(11-20)-oriented PbSn2Se3 surface (space group No. 164), thickness t = 4.2 Å by r2SCAN -> IP 4.88 eV
(100)-oriented ordered Ga0.2Al0.8P surface (space group No. 44), thickness t = 5.8 Å by revPBE+D3(BJ) -> IP 5.49 eV
ordered GeS0.5Se0.5 (space group No. 26), 2D sheet, 1L by HSE06@PBE -> IP 4.98 eV; vs experiment: GeS0.5Se0.5 (alloy, Pnma): ionisation energy = 5.6 eV (XPS)
BN, 2D sheet by PBE -> IP 5.78 eV